Crystal  Symmetry  System  experiment  Method  Result
orthorhombic Nd3B2N4  Immm  v(N) (q = 0) center, under nitrogen-rich conditions  -  r2SCAN meta-GGA  formation energy 3.21 eV
monoclinic Ca2Pd6Sb  C2/m  -  -  r2SCAN meta-GGA  shear modulus 30 GPa; Young's modulus 81 GPa
Zr32C31  Pm-3m  (100) surface  -  r2SCAN meta-GGA  adsorption energy of F by r2SCAN -3.016 eV
rhombohedral Hf2V3Co  R-3m  -  -  r²SCAN, harmonic  lowest optical phonon at Γ (negative if imaginary) by r2SCAN 102 cm⁻¹; highest phonon at Γ without the LO shift by r2SCAN 328 cm⁻¹; lowest phonon among the waves that double the cell (negative if imaginary) by r2SCAN 79 cm⁻¹; most imaginary phonon (negative, or 0 if there is none) by r2SCAN 0 cm⁻¹; top of the phonon spectrum by r2SCAN 331 cm⁻¹; mean phonon frequency by r2SCAN 182 cm⁻¹
rhombohedral CdHf(BO3)2  R-3  v(O) (q = 0) center  -  r2SCAN meta-GGA  change of the net moment by a vacancy 0.00 μB
β-ZrMo2O8  -  -  -  r²SCAN+rVV10  electrons' distance to the next band at their edge 0.23 eV; holes' least distance to the next band, among the states near their edge 0.00 eV; hole mass in the lightest direction 2.30 mₑ; hole mass in the heaviest direction 5.59 mₑ; distance from the holes' edge to the other spin's 0.00 eV; holes' distance to the next band at their edge 0.06 eV
Cu2CdGeSe4  Pmn21  neutral Se vacancy  -  r²SCAN+rVV10  change of the net moment by a vacancy 0.00 μB
orthorhombic Fe3B  Pnma  -  Fe3B (phase not stated): density = 7.383 g/cm³ (X-ray)  r2SCAN meta-GGA  density 7.47 g/cm³; energy above competing phases 21 meV/atom; cohesive energy 5.20 eV/atom; states at Fermi level 0.42 per eV per atom
rhombohedral Sc17B36Sb  R-3m  -  -  r2SCAN meta-GGA  net magnetic moment 0.00 μB per atom
(010) monoclinic RbAuS3 surface  C2/c  -  -  the study of adsorption in HSE06 (starting from r²SCAN+rVV10's structures)  adsorption energy of CO by HSE06 -0.10 eV
tetragonal Sr2Pt4Si2AsP  I-4m2  -  -  r2SCAN meta-GGA  formation energy -0.90 eV per atom
tetragonal KCdAs  P4/nmm  temperature: 300  -  r²SCAN+rVV10  lattice thermal conductivity along c at 300 K by the Boltzmann equation in r2SCAN 1.31 W/(m K)
Ag2GeS3  Cmc21  gap: HSE06, wavelength: 589, thickness: 500  -  r²SCAN with independent particles and HSE06's gap  spread of the onset of absorption between polarisations 0.19 eV; absorption coefficient at 589 nm 4.86 per μm; limiting solar efficiency of a film 500 nm thick 22.9 %; electronic permittivity by independent particles 6.71
orthorhombic Ba5Ga4Se10  Fmm2  -  -  r²SCAN+rVV10  bulk modulus 38 GPa
Ag2SnTe3  Cc  -  -  r2SCAN meta-GGA  shear modulus 13 GPa; Young's modulus 34 GPa
(010) orthorhombic CsYCdSe3 surface  Cmcm  -  -  r²SCAN+rVV10  semilocal electron affinity 0.64 eV; semilocal ionisation energy 3.30 eV
tetragonal In2SeS2  I41md  -  -  an optimally tuned hybrid (PBE-based, with a spin-orbit correction)  theoretical excess of the least direct gap over the band gap, by the optimally tuned hybrid 0.00 eV
Hf7SnO16  P1  -  -  r2SCAN meta-GGA  volume 11.6 Å³ per atom
orthorhombic KGe3As3  Pbam  -  -  r²SCAN+rVV10  volume 26.4 Å³ per atom
monoclinic HfSi2O6  C2/c  v(O) (q = 0) center  -  r2SCAN meta-GGA  change of the net moment by a vacancy 0.00 μB
tetragonal Pd2Cu2H  P4/mmm  -  -  r2SCAN meta-GGA  formation energy -0.09 eV per atom
Pd3InGa2  P6/mmm  -  -  r2SCAN meta-GGA  theoretical band gap 0.00 eV
monoclinic ScTe3  P21/m  -  -  r²SCAN+rVV10  shear modulus 15 GPa; Young's modulus 39 GPa
triclinic CaCO3  P-1  -  -  an estimate of Ce³⁺'s light (PBEsol ΔSCF and a learned potential's force constants)  estimated Stokes shift of Ce³⁺ 0.33 eV; estimated width of each of Ce³⁺'s two emission bands at 300 K 240 meV